crystal, space group, system, experimental value, method, remark, result
Th3P4-type Th3Sb4, -, "temperature: 600, bands: hse06, carriers: electrons, doping: 19", -, "AMSET without the carriers' screening of phonons (r2SCAN's bands fitted to HSE06's, with spin-orbit coupling)", -, AMSET-calculated electron mobility μ_e at 600 K 181 cm² V⁻¹ s⁻¹; second-best-axis μ_n at 600 K computed with AMSET 181 cm² V⁻¹ s⁻¹; Fröhlich scattering fraction for electrons in the impurity-free crystal at 600 K 96 %; polar optical phonon scattering rate of electrons in the pure crystal at 600 K 28.1 per ps; AMSET-calculated mobility at 600 K for an electron concentration of 10¹⁹ cm⁻³ 174 cm² V⁻¹ s⁻¹; n-type electrical conductivity from AMSET at a carrier density of 10¹⁹ cm⁻³ and T = 600 K 966 S/cm
ReW3TaHf, R3m, -, -, PBEsol, -, B_0 265 GPa
MnZrF6·5H2O(001) surface, C2, -, -, r2SCAN+U+rVV10, -, VBM depth below vacuum 5.78 eV
Zn2Cd2BaSe4S, P-4m2, "wavelength: 355, thickness: 2000, diameter: 80, bias: 5, gap: HSE06, bands: semilocal", -, AMSET (on r2SCAN's bands), -, μ_n (photodiode) 81.4 cm² V⁻¹ s⁻¹; mobility μ_p of holes in the photodiode material 6.9 cm² V⁻¹ s⁻¹
FeSi-type SnRh(201) surface, -, -, -, r²SCAN, -, electron work function 4.56 eV
IrGaSi6, R-3, -, -, r²SCAN, -, density ρ 5.46 g/cm³; ΔE vs. competing phases 90 meV per atom; E_coh 4.88 eV atom⁻¹
Rh3Ca2Sb, R-3m, -, -, r²SCAN, -, density ρ 7.42 g/cm³; ΔE vs. competing phases -4 meV per atom; N(E_F) 0.52 per eV per atom
Rh2Li3, P63/mmc, -, -, r²SCAN, the magnetic order is undecided, "largest atomic magnetic moment 0.29 μ_B; spontaneous magnetization 0.00 T; magnitude of the spin polarization at the Fermi level 0.00 %; lowest energy among non-FM spin configurations, referenced to FM -2 meV per magnetic atom"
InNb2Ta2, I4/mmm, -, -, anisotropic Eliashberg theory in r2SCAN, -, superconducting transition temperature from anisotropic Eliashberg theory with the r2SCAN functional 2.2 K
ζ-V2O5, -, temperature: 300, V2O5 (Pmmn): thermal conductivity = 4.4 W/(m K) (298 K), r2SCAN+U, -, "Γ_4ph/Γ_total of heat-carrying phonons at room temperature (r2SCAN+U, BTE) 13.2 %; phonon mean free path at 50% cumulative lattice thermal conductivity at room temperature (BTE, r2SCAN+U) 28.5 nm; a-axis lattice thermal conductivity κ_lat at room temperature (r2SCAN+U, phonon BTE) 2.97 W/m·K"
LuHf2B2N2, R-3m, spin-orbit: if heavy, -, "the Boltzmann equation for a metal (on r2SCAN's electron-phonon coupling, with PBEsol's spin-orbit correction)", -, "resistivity due to phonon scattering at room temperature, calculated with the r2SCAN functional and any correction for spin-orbit interaction 11.42 μΩ·cm; electron-phonon resistivity at room temperature along the direction of highest conductivity 9.24 μΩ·cm; maximum-to-minimum directional resistivity ratio 2.33; electron mean free path λ at room temperature (r2SCAN, with any SOC correction) 16.7 nm; Drude momentum relaxation time of electrons at room temperature in r2SCAN, with any spin-orbit coupling correction included 17.3 fs; r2SCAN square-wire resistivity ρ (w = 8 nm, T = 300 K, any SOC correction included) 26.4 μΩ·cm"
Co6MgSi6, P6/mmm, -, -, r²SCAN, -, atomic volume 11.6 Å³ per atom
MoWSe4, P-6m2, -, -, r²SCAN, -, clamped-ion permittivity ε_∞ computed with the r2SCAN functional 12.57
Sc3ZnMgSbS8, Pmm2, -, -, HSE06, -, "computed smallest direct band-gap energy E_g,dir 1.96 eV; density ρ 3.27 g/cm³; ΔE vs. competing phases 37 meV per atom"
CsDy3Se5, Pnma, (101) surface, -, r2SCAN+rVV10, 4f levels left out, VBM depth below vacuum 4.02 eV
Ge4Te3Se, Pm, -, -, r2SCAN+rVV10, -, shear modulus 16 GPa; Young's modulus 39 GPa
NaScTi2O6, Pmc21, -, -, PBE0, -, computed VBM–CBM gap 5.26 eV
W2Sn3O9(11-1) surface, P21/c, -, -, r²SCAN, -, specific surface energy 0.32 J m⁻²
InBiS2, C2/m, -, -, r2SCAN+rVV10, -, density ρ 6.26 g/cm³; ΔE vs. competing phases 15 meV per atom; E_coh 3.40 eV atom⁻¹; N(E_F) 0.10 per eV per atom
V2TiO7, R-3, -, -, r2SCAN+U+rVV10, -, E_form -2.57 eV atom⁻¹
InAl2Sb3, Imm2, -, -, "PBEsol, with the gap widened to HSE06's", -, ε_∞ (scissor-corrected to the HSE06 gap) 11.0; static relative permittivity ε_r with the bandgap opened to match HSE06 12.6
Bi3Y2Te(102) surface, P4/nmm, -, -, r2SCAN+rVV10, -, specific surface energy 0.66 J m⁻²
CsGeH3(11-20) surface, R3m, -, -, r2SCAN+rVV10, -, VBM depth below vacuum 4.28 eV
Ru3W(10-13) surface, P63/mmc, -, -, r²SCAN, -, specific surface energy 2.93 J m⁻²
Ba2La2MgTi3O12, R-3, (11-20) surface, -, r²SCAN, -, specific surface energy 1.19 J m⁻²
AuHf2C, P63/mmc, -, -, r²SCAN, -, density ρ 14.35 g/cm³; ΔE vs. competing phases 66 meV per atom; E_coh 6.72 eV atom⁻¹; N(E_F) 0.74 per eV per atom
Tc16Zr4Sc3Li, P3m1, -, -, r²SCAN, -, magnetization M 0.00 Bohr magnetons per atom
Hf2ON2(1-31) surface, P1, -, -, r2SCAN+rVV10, -, specific surface energy 1.74 J m⁻²
MgZnAsI, R-3m, "temperature: 900, bands: hse06, carriers: electrons, doping: 19", -, perturbation theory (r2SCAN), -, electronic dielectric constant supplied to AMSET 7.1
RaGaSi5, Pnma, -, -, r²SCAN, -, B_0 72 GPa
rutile HfO2, P42/mnm, -, HfO2 (P21/c): volume = 11.53 Å³/atom (diffraction), first-order quasi-harmonic phonons in HSE06 (with r2SCAN's k-mesh correction), -, mean atomic volume at room temperature from the HSE06 hybrid functional with lattice vibrations included 12.65 Å³ per atom; fraction of the positive contribution to thermal expansion canceled by modes with negative Grüneisen parameters at room temperature (HSE06) 25 %
CuTa2Hf, P4/nmm, -, -, r²SCAN, -, atomic volume 17.4 Å³ per atom